First-principles data

Compound & Space group & Case & Theory & Remark & Result & observed \\
\hline
monoclinic NaCdSbS$_3$ & No. 15 & neutral V$_\text{S}$ defect (4-fold site), 24-atom supercell, elemental reference states & HSE06 & doubtful: it includes the strain energy of another functional's geometry & formation energy E$_f$ 1.76 eV & - \\
rhombohedral Sc$_4$AgZnGa$_2$ & No. 166 & - & HSE06 & - & average DOS within approximately ±0.4 eV of the Fermi level 0.492 states/eV per atom & - \\
monoclinic USb$_2$O$_6$ & No. 12 & neutral V$_\text{O}$ defect (next to 1 U), 36-atom supercell, elemental reference states & MS-PBEl & doubtful: it includes the strain energy of another functional's geometry & formation energy E$_f$ 3.86 eV & - \\
rhombohedral Na$_3$LaCl$_6$ & No. 148 & (11$\bar{2}$0)-oriented surface, t$_{film}$ = 3.5 Å & PBEsol & - & conduction band minimum below the vacuum level 2.62 eV & - \\
fcc rhodium & - & (001)-oriented surface, t$_{film}$ = 9.4 Å & optB88-vdW & - & average DOS within approximately ±0.2 eV of the Fermi level 1.530 states/eV per atom & - \\
tetragonal Ag$_2$Bi$_2$O$_2$SSe & No. 99 & Sb$_\text{Bi}$ defect (site 2 of 2), 1-in-8 replacement & SevenNet-l3i5+D3(BJ) (machine-learned potential) & - & substitution energy E$_{sub}$ 0.07 eV & - \\
tetragonal germanium disulfide (GeS$_2$) & No. 122 & - & r2SCAN & - & a 5.660 Å; unit-cell edge length c 9.032 Å & a = 5.48, c = 9.143 Å (diffraction) \\
cubic HfAg$_3$S$_4$ & No. 215 & vanadium-on-Hf substitution, 1-in-4 replacement & HSE06 & - & average DOS within approximately ±0.4 eV of the Fermi level 0.496 states/eV per atom & - \\
tetragonal Sr$_2$AgZn$_4$Ga$_3$ & No. 115 & - & r2SCAN & - & average DOS within approximately ±0.4 eV of the Fermi level 0.386 states/eV per atom & - \\
Mn8Os2SiGe & C2/m & - & r2SCAN & - & mean bond length at the Ge site for 12-fold coordination 2.688 Å; mean bond length at the Si site for 12-fold coordination 2.672 Å & - \\
trigonal ordered Ga$_{0.25}$Al$_{0.75}$P$_{0.5}$As$_{0.5}$ & No. 156 & (11$\bar{2}$0)-oriented surface, t$_{film}$ = 7.9 Å & PBEsol & - & specific surface energy 0.76 J/m2 & - \\
orthorhombic CsLi$_2$Sb & No. 59 & - & PET-MAD-S 1.6 (machine-learned potential) & - & heat of formation -0.70 eV/atom & - \\
Ti6TaSiC4 & P-6m2 & Sc substituting for Ta, 1 in 4 & PBEsol & - & substitution energy E$_{sub}$ -0.07 eV & - \\
tetragonal Y$_3$Au$_2$Ga & No. 123 & (110)-oriented surface, t$_{film}$ = 7.5 Å & PBEsol & - & vacuum work function 3.53 eV & - \\
rhombohedral Y$_4$AuCu$_2$Zn & No. 166 & (10$\bar{1}$0)-oriented surface, t$_{film}$ = 7.1 Å & r2SCAN & - & vacuum work function 3.12 eV & - \\
orthorhombic CaIrIn$_4$ & No. 51 & (001)-oriented surface, t$_{film}$ = 14.9 Å & r²SCAN+SOC & doubtful: it includes the strain energy of another functional's geometry & specific surface energy 0.93 J/m2 & - \\
tetragonal ordered ZnS$_{0.25}$Se$_{0.75}$ & No. 121 & P$_\text{Se}$ defect (site 2 of 2), 1-in-12 replacement & PBEsol & - & calculated largest eigenvalue gap in the neighborhood of the Fermi level 1.417 eV; calculated E$_{gap}$ (HOMO-LUMO) 0.000 eV & - \\
orthorhombic SrAuP & No. 36 & (100)-oriented surface, t$_{film}$ = 12.0 Å & LDA & - & conduction band minimum below the vacuum level 4.03 eV & - \\
rhombohedral Li$_3$MoO$_3$F$_3$ & No. 146 & neutral V$_\text{Mo}$ defect, 40 atoms per supercell & HISS & - & calculated largest eigenvalue gap in the neighborhood of the Fermi level 6.292 eV; calculated E$_{gap}$ (HOMO-LUMO) 6.292 eV & - \\
Y3AuAl3Ge2 & P-62m & (10-10) surface, 12.1 Å film & r²SCAN+SOC & - & vacuum work function 2.87 eV & - \\
monoclinic ordered In$_{0.5}$Ga$_{0.5}$Se$_{0.75}$Te$_{0.25}$ & No. 6 & - & rVV10 & - & bulk modulus 28 GPa & - \\
orthorhombic LiCNS & No. 62 & neutral C$_\text{S}$ defect, 32 atoms per supercell & r2SCAN & - & average displacement of first-nearest-neighbor atoms away from the defect site -0.008 Å; displacement d$_{max}$ of the most displaced host atom 0.358 Å & - \\
rhombohedral CoNi$_2$Au$_6$Ga$_6$ & No. 146 & - & HSE06 & doubtful: it includes the strain energy of another functional's geometry & ΔH$_{mix}$ relative to CoAu$_2$Ga$_2$ (P3m1) and NiAu$_2$Ga$_2$ (P3m1) 82.86 meV/atom & - \\
tetragonal HfCo$_4$As$_2$ & No. 136 & (100)-oriented surface, t$_{film}$ = 10.4 Å & HISS & - & calculated E$_g$ 0.00 eV & - \\